Computed values

We ran DFT-r2SCAN on Li<sub>6</sub>NBr<sub>3</sub> (#14) and found that its average volume per atom is 17.7 Å^3/atom. In experiments on Li6NBr3 (Fm-3m), the volume is 17.59 Å³/atom (diffraction).
When LaMnInS3 (P21/m) is calculated with DFT-r2SCAN, the mean Mn spin moment together with the spin it induces in its surroundings is 4.82 Bohr magnetons.
We ran r²SCAN shifted to the HSE06 gap + SOC on LiBiTi<sub>2</sub>O<sub>6</sub> (#146) and found that its n(E ⊥ c) at 589 nm is 2.56 and its refractive index for 589 nm light polarised parallel to the c-axis is 2.38.
When La4SnBi2Se (P2/m) is calculated with r²SCAN+rVV10, the bulk modulus B is 55 GPa.